DFT results

[TM] K2NbRuO6 (space group Fm-3m): V/N = 12.3 Å3/atom
[TM] CdBe3S3Se (space group Pmm2): V/N = 17.2 Å3/atom
[DFT (r2SCAN)] nickelous oxide (space group P42/mmc): V/N = 9.6 Å3/atom [observed: NiO (Fm-3m): volume 9.11 Å³/atom (diffraction)]
[optB88-vdW] LaYPdZn (space group Amm2): V/N = 24.6 Å3/atom
[r²SCAN+D4] Ga2Al4P3As3 (space group P3m1): V/N = 21.4 Å3/atom
[DFT (r2SCAN)] ZnN6 (space group C2), [100] axis strained uniaxially by +3%: V/N = 14.2 Å3/atom
[DFT-PBEsol] YVO4 (space group P4/nbm): V/N = 11.5 Å3/atom [observed: YVO4 (I41/amd): volume 13.28 Å³/atom (diffraction)]
[DFT (r2SCAN)] ordered MgGe0.5Si0.5As2 (space group I-4): V/N = 24.0 Å3/atom